Calculated properties

* ScNbB₂ (space group Pmn2₁), (1 0 0) slab, thickness t = 4.7 Å: GGA-PBE surface energy 2.5 J/m²
* CuInSSe (space group P3m1): GGA-PBEsol volume 23 Å³ per atom
* In₃Al₃AsPSb₄ (space group Cm): GGA-PBEsol (remark: doubtful: it includes the strain energy of another functional's geometry) energy of formation -0.1 eV per atom
* HfNi2Si2 (space group I4/mmm), (100) surface, 7.5 Å film: GGA-PBE density of states within about 0.2 eV of the Fermi level 0.846 states/eV per atom
* ordered Mg₀.₇₅Cd₀.₂₅, (111) slab, slab thickness of about 13 Å: GGA-PBEsol work function 3.9 eV
* ordered In₀.₅Al₀.₅P₀.₅As₀.₅ (space group Pm), (0 1 0) slab, thickness t = 10.2 Å: GGA-PBEsol electron affinity 4.4 eV
* zinc-blende InP (space group F-43m), (1 1 0) slab, thickness t = 12.5 Å: GGA-PBEsol mean distance to the nearest neighbour 2.523 Å, distance between the film's outermost nuclei 10.87 Å, shortest distance between two atoms 2.508 Å
* Mg4SSe3 (space group R3m), (11-20) surface, 8.2 Å film: HSE calculated band gap 4.0 eV
* SnSSe (space group P2₁/m), 2D sheet, 2 ML: PBE+D3(BJ) (remark: doubtful) mean electron mass 0.33 electron masses
* GeO₂, (001) slab, around 7 angstroms thick, outermost germanium swapped out for titanium: GGA-PBE electron affinity 3.9 eV
* A-type Y2O3 (space group P-3m1): vdW-DF-C09 calculated band gap 4.1 eV [measured: Y2O3 (bixbyite, Ia-3): band gap 5.5 eV]
* Nb₂CS₂, 2D sheet: r²SCAN work function 5.7 eV
* InGaAlP₃ (space group P3m1), neutral aluminum vacancy (site 2 of 2), 36-atom host supercell: GGA-PBEsol (remark: doubtful: the moment doesn't fit the electron count, so bands are partly filled on this k-mesh) net spin moment of the cell 1.375 μB, largest spin moment on one atom 0.148 μB
* ordered Sn₀.₁Si₀.₄Ge₀.₅ (space group I-4), substitutional gallium impurity at the silicon site, 1 in every 12 substituted: DFT-LDA substitution energy 0.2 eV
* CaZn3F8 (space group Pm-3m): r²SCAN volume 11 Å³ per atom
* SnS₂ (space group Fd-3m), neutral sulfur vacancy, 24-atom cell, S-rich growth conditions: PET-OMAD-S (machine-learned potential) defect formation energy 1.7 eV